First-principles data

formula & symmetry & case & experimental value & functional & remark & result \\
\hline
Sn$_3$SSe$_2$ & P$\bar{3}$m1, trigonal & at 3 GPa & - & PBEsol & - & frequency of the lowest Γ-point optical mode (negative values denote imaginary frequencies) 68.94 cm^-1 \\
RhCuAl2 & P4/mmm & +2% biaxial strain in the (001) plane, other dimensions held & - & PBEsol & - & frequency of the lowest Γ-point optical mode (negative values denote imaginary frequencies) 118.9 cm^-1 \\
MgZnSSe & P3m1, trigonal & - & - & LDA & - & frequency of the lowest Γ-point optical mode (negative values denote imaginary frequencies) 37.98 cm^-1; ε$_∞$ (isotropic average) 5.515; static refractive index n(0) averaged over directions 2.349 \\
HgSiCS & P3m1, trigonal & - & - & MACE-MPA-0 (machine-learned potential) & doubtful: it relaxed to a cell whose proportions differ from the given one's by over 8% & frequency of the lowest Γ-point optical mode (negative values denote imaginary frequencies) 41.94 cm^-1 \\
antifluorite Mg$_2$C & - & - & - & MACE-MPA-0 (machine-learned potential) & - & frequency of the lowest Γ-point optical mode (negative values denote imaginary frequencies) 299.1 cm^-1 \\
ZrTi3Si2Ge2 & Pmm2 & - & - & PET-OMAD-S (machine-learned potential) & - & frequency of the lowest Γ-point optical mode (negative values denote imaginary frequencies) 52.26 cm^-1 \\
CuAu-ordered InGaSb2 & P-4m2 & - & - & PET-OMAD-S+D3(BJ) (machine-learned potential) & - & frequency of the lowest Γ-point optical mode (negative values denote imaginary frequencies) 39.92 cm^-1 \\
NaMoS3 & Pm-3m & - & - & LDA & - & frequency of the lowest Γ-point optical mode (negative values denote imaginary frequencies) -58.55 cm^-1 \\
ordered Ta$_{0.5}$Nb$_{0.5}$Ru & P4/mmm, tetragonal & -3.6% equibiaxial strain in (001), other strain components zero & - & PET-OMat-S (machine-learned potential) & - & frequency of the lowest Γ-point optical mode (negative values denote imaginary frequencies) 114.9 cm^-1 \\
ZrN & P6$_3$/mmc, hexagonal & constrained to the NbN lattice & - & r2SCAN & - & frequency of the lowest Γ-point optical mode (negative values denote imaginary frequencies) 212.4 cm^-1 \\
PbCdSSe & P6$_3$mc, hexagonal & -1.5% uniaxial strain parallel to [0001] & - & PBE & - & frequency of the lowest Γ-point optical mode (negative values denote imaginary frequencies) 11.84 cm^-1 \\
WS2 & P63/mmc & +3% uniaxial strain along [11-20], other dimensions held & unstrained WS2 (3R, R3m): electronic permittivity = 6.8 (along c, 77 K, derived from reflectance at 0.83 um, liquid-nitrogen temperature); unstrained WS2 (P63/mmc): refractive index = 3.75 (at 1550 nm, in the basal plane, spectroscopic ellipsometry) & PBE+D3(BJ) & - & frequency of the lowest Γ-point optical mode (negative values denote imaginary frequencies) 26.34 cm^-1; ε$_∞$ (isotropic average) 11.74; static refractive index n(0) averaged over directions 3.426 \\
Na2H2PCl & Pm & - & - & PET-OMat-S (machine-learned potential) & - & frequency of the lowest Γ-point optical mode (negative values denote imaginary frequencies) -2176 cm^-1 \\
ZrSnTe & P4/nmm, tetragonal & - & - & MACE-MPA-0 (machine-learned potential) & - & frequency of the lowest Γ-point optical mode (negative values denote imaginary frequencies) 78.08 cm^-1 \\
Mg$_2$Pb & Fm$\bar{3}$m, cubic & constrained to the Mg$_2$Sn lattice & - & PBEsol & - & frequency of the lowest Γ-point optical mode (negative values denote imaginary frequencies) 185.7 cm^-1 \\
Cu2TiWO6 & R3 & - & - & PET-OMAD-S (machine-learned potential) & doubtful & frequency of the lowest Γ-point optical mode (negative values denote imaginary frequencies) 49.46 cm^-1 \\
PtWTe$_4$ & P2/m, monoclinic & - & - & rev-vdW-DF2 & - & frequency of the lowest Γ-point optical mode (negative values denote imaginary frequencies) 43.90 cm^-1 \\
NiCoAl$_2$ & P4/mmm, tetragonal & constrained to the RuCoAl$_2$ lattice & - & SevenNet-0 (machine-learned potential) & - & frequency of the lowest Γ-point optical mode (negative values denote imaginary frequencies) 113.8 cm^-1 \\
Ti$_4$V$_2$CN & P$\bar{3}$m1, trigonal & - & - & PET-OMat-S (machine-learned potential) & - & frequency of the lowest Γ-point optical mode (negative values denote imaginary frequencies) 45.13 cm^-1 \\
Al3Sb2As & I-4m2 & - & - & PBE & - & frequency of the lowest Γ-point optical mode (negative values denote imaginary frequencies) 62.28 cm^-1 \\
rutile SnO2 & P42/mnm & -0.75% uniaxial strain along [100] & - & PW91 & - & frequency of the lowest Γ-point optical mode (negative values denote imaginary frequencies) 108.0 cm^-1 \\
NaTl-type LiIn & - & - & - & PET-OMat-S (machine-learned potential) & - & frequency of the lowest Γ-point optical mode (negative values denote imaginary frequencies) 113.3 cm^-1 \\
CoCu & P6$_3$/mmc, hexagonal & - & - & PET-OMat-S (machine-learned potential) & - & frequency of the lowest Γ-point optical mode (negative values denote imaginary frequencies) 82.35 cm^-1 \\
YbC$_6$ & P6$_3$/mmc, hexagonal & -2.25% equibiaxial strain in (0001) & - & PET-OMat-S (machine-learned potential) & - & frequency of the lowest Γ-point optical mode (negative values denote imaginary frequencies) -60.63 cm^-1 \\
1T-PtSe$_2$ & P$\bar{3}$m1, trigonal & +1.2% equibiaxial strain in (0001) & - & vdW-DF-C09 & - & frequency of the lowest Γ-point optical mode (negative values denote imaginary frequencies) 161.4 cm^-1 \\
ZrS2 & P42/nmc & - & - & PBE & - & frequency of the lowest Γ-point optical mode (negative values denote imaginary frequencies) -65.54 cm^-1 \\
TaNbC2 & Pmm2 & on the lattice of TaNbN2 & - & PBEsol & - & frequency of the lowest Γ-point optical mode (negative values denote imaginary frequencies) 131.5 cm^-1 \\
Cs$_4$BiTaF$_{12}$ & P$\bar{3}$m1, trigonal & - & - & SevenNet-0+D3(BJ) (machine-learned potential) & - & frequency of the lowest Γ-point optical mode (negative values denote imaginary frequencies) -31.06 cm^-1 \\
InAlPAs & R3m & - & - & PET-OMat-S (machine-learned potential) & - & frequency of the lowest Γ-point optical mode (negative values denote imaginary frequencies) 67.07 cm^-1 \\
Al$_3$As$_2$Sb & I$\bar{4}$m2, tetragonal & - & - & PBEsol & - & frequency of the lowest Γ-point optical mode (negative values denote imaginary frequencies) 67.27 cm^-1 \\
HfSnO4 & Cmmm & -0.5% uniaxial strain along [001] & - & PET-OMat-S (machine-learned potential) & - & frequency of the lowest Γ-point optical mode (negative values denote imaginary frequencies) 58.34 cm^-1 \\
Ta2TiNbO8 & Imm2 & - & - & PET-OMat-S (machine-learned potential) & - & frequency of the lowest Γ-point optical mode (negative values denote imaginary frequencies) 48.99 cm^-1 \\